First-principles data

We ran hybrid DFT (HSE06) on the (10-10) surface plane of Nb₅Mo₄ [P-3m1] (t_film = 7.8 Å) and found that its theoretical energy band gap is 0.00 eV. When the (010) surface plane of Y₃RhPd₂InSn₂ [Amm2] (t_film = 13.3 Å) is calculated with hybrid DFT (HSE06), the theoretical energy band gap is 0.00 eV. We ran MGGAC on the (100) surface of SrMgTiPt2 [I-4m2] (8.5 Å film) and found that its theoretical energy band gap is 0.00 eV. When BaPtTe [Cmcm] is calculated with WC, the theoretical energy band gap is 0.00 eV. Experimentally, BaCu2Se2 (Pnma) has an optical gap of 1.8 eV (roughly, at room temperature, by optical transmission and diffuse reflectance, on a polycrystal). When the (001) surface plane of alpha-BaCu₂Se₂ (t_film = 10.6 Å) is calculated with HISS, the theoretical energy band gap is 1.74 eV. When ordered CdS₀.₄Te₀.₆ [Imm2] is calculated with HISS, the theoretical energy band gap is 1.51 eV. When In3Ga2As4Sb [R3m] is calculated with HISS, the theoretical energy band gap is 0.00 eV. When the (10-10) surface plane of TiPt₂Ga [P6₃/mmc] (t_film = 10.9 Å) is calculated with WC, the theoretical energy band gap is 0.00 eV. When RbK2Ag3C6 [C2/m] is calculated with TM, the theoretical energy band gap is 2.25 eV. When TiNb₃ [Fm-3m] is calculated with rev-vdW-DF2, the theoretical energy band gap is 0.00 eV. When the (10-10) surface plane of CoCuSn₆ [R-3] (t_film = 7.0 Å) is calculated with DFT-PBEsol, the theoretical energy band gap is 0.00 eV. We ran hybrid DFT (HSE06) on the (010) surface plane of CsTlF₂ [C2/m] (t_film = 8.3 Å) and found that its theoretical energy band gap is 4.85 eV. When the (100) surface plane of MoGeSi [P4/nmm] (t_film = 5.1 Å) is calculated with DFT-PBEsol, the theoretical energy band gap is 0.00 eV. We ran hybrid DFT (HSE06) on the (11-20) surface plane of Hf₄AlC₂Te [P-6m2] (t_film = 6.7 Å) and found that its theoretical energy band gap is 0.00 eV. We ran PBEsol+D3(BJ) on Ga₃AlBAs₅ [Cm] and found that its theoretical energy band gap is 0.62 eV. When Na8Mo2N4S3O [P1] is calculated with hybrid DFT (HSE06), the theoretical energy band gap is 3.32 eV. We ran mBEEF on the (11-20) surface plane of Na₃LaCl₆ [R-3] (t_film = 10.5 Å) and found that its theoretical energy band gap is 3.83 eV. We ran DFT (r2SCAN) on TiTaW [P3m1] and found that its theoretical energy band gap is 0.00 eV. We ran hybrid DFT (HSE06) on AgAuPdSn [P3m1] and found that its theoretical energy band gap is 0.00 eV. When CoPt₂Ni₄ [C2/m] is calculated with HISS, the theoretical energy band gap is 0.00 eV. We ran hybrid DFT (HSE06) on ordered SrTe₁.₅Se₁.₅ [Cm] and found that its theoretical energy band gap is 1.63 eV. When the (100) surface plane of Na₂BaSiSe₄ [I-42m] (t_film = 3.7 Å) is calculated with HSE12s, the theoretical energy band gap is 2.64 eV. We ran DFT-PBEsol on the (001) surface plane of Co₃Pt₄Ni₂ [C2/m] (t_film = 15.0 Å) and found that its theoretical energy band gap is 0.00 eV. We ran DFT (r2SCAN) on the (100) surface of CdHg4SSe4 [I-4m2] (8.6 Å film) and found that its theoretical energy band gap is 0.95 eV.